Calculated properties

Q: What does r2SCAN give for Hf2ZrFe3 (P4/mmm, #123)?
A: The atomic volume is 16 Å^3/atom.

Task: estimate the r2SCAN result for La3MnIn3Ge2 (P-62m, #189).
Answer: atomic volume 25 Å^3/atom

Task: estimate the r2SCAN result for Ac2TiP2N6 (R-3m).
Answer: atomic volume 13 Å^3/atom

Q: What does r2SCAN give for Nb2RhIrGe2 (Pm, #6)?
A: The atomic volume is 18 Å^3/atom.

Task: estimate the r2SCAN+rVV10 result for vacancy-ordered double perovskite rubidium hexaiodotellurate (P4/mnc, #128).
Answer: atomic volume 43 Å^3/atom

Q: What does r2SCAN+rVV10 give for Cs3Pr3NpS8 (R-3m)?
A: The atomic volume is 33 Å^3/atom.

Task: estimate the r2SCAN result for Mg2Ag7Sn2 (C2/m, #12).
Answer: atomic volume 20 Å^3/atom

Q: What does r2SCAN+rVV10 give for C13H13IO4S (P-1, #2)?
A: The atomic volume is 11 Å^3/atom.

Q: What does r2SCAN+rVV10 give for Tl3SBr (C2/m, #12)?
A: The atomic volume is 31 Å^3/atom.

Q: What does r2SCAN give for ScNiPtCu (Pmmm)?
A: The atomic volume is 14 Å^3/atom.

Task: estimate the r2SCAN result for V6W5Ru (Immm, #71).
Answer: atomic volume 14 Å^3/atom

Task: estimate the r2SCAN+U+rVV10 result for Cs2CdVBr6 (Fm-3m, #225).
Answer: atomic volume 32 Å^3/atom

Q: What does r2SCAN+rVV10 give for Cs3NaAg2Bi2 (Pm)?
A: The atomic volume is 39 Å^3/atom.

Task: estimate the r2SCAN+rVV10 result for Na3Li3MgBr8 (R-3m, #166).
Answer: atomic volume 24 Å^3/atom

Task: estimate the r2SCAN result for Si (C2/m).
Answer: atomic volume 22 Å^3/atom
In the lab, Si (Fd-3m) shows a volume of 20.02 Å³/atom (diffraction).

Task: estimate the r2SCAN result for V3Ir2Pt3 (Immm).
Answer: atomic volume 14 Å^3/atom

Task: estimate the r2SCAN+U result for LiEuUF8 (I-4, #82).
Answer: atomic volume 14 Å^3/atom

Task: estimate the r2SCAN result for Sc3CoGa3 (C2/m, #12).
Answer: atomic volume 18 Å^3/atom

Task: estimate the r2SCAN+rVV10 result for C28H22N4 (P-1, #2).
Answer: atomic volume 9 Å^3/atom

Q: What does r2SCAN+rVV10 give for Ba2PtGaN (P21/m, #11)?
A: The atomic volume is 23 Å^3/atom.

Task: estimate the r2SCAN+rVV10 result for La2CoSi (R3m, #160).
Answer: atomic volume 27 Å^3/atom

Task: estimate the r2SCAN result for Sc2ZnAl3 (R-3m, #166).
Answer: atomic volume 18 Å^3/atom

Q: What does r2SCAN give for Na3YIn2O6 (C2/m)?
A: The atomic volume is 13 Å^3/atom.

Q: What does r2SCAN give for Li2CrTi2S6 (C2/m, #12)?
A: The atomic volume is 17 Å^3/atom.

Task: estimate the r2SCAN+rVV10 result for KCa2YBr8 (P2/m).
Answer: atomic volume 34 Å^3/atom

Q: What does r2SCAN+U+rVV10 give for Cs2MnAuBr6 (I4/mmm, #139)?
A: The atomic volume is 32 Å^3/atom.

Task: estimate the r2SCAN+rVV10 result for La6CP2S3 (C2/m, #12).
Answer: atomic volume 26 Å^3/atom

Task: estimate the r2SCAN result for TiAu4Zn5 (P4/mmm).
Answer: atomic volume 16 Å^3/atom

Q: What does r2SCAN give for TlInO3 (R-3, #148)?
A: The atomic volume is 14 Å^3/atom.

Q: What does r2SCAN give for Pa2NHSe2 (Ibam, #72)?
A: The atomic volume is 18 Å^3/atom.

Q: What does r2SCAN give for Pd5Bi2Se2 (C2/m, #12)?
A: The atomic volume is 22 Å^3/atom.

Q: What does r2SCAN give for LaAgIn2 (I4/mmm, #139)?
A: The atomic volume is 26 Å^3/atom.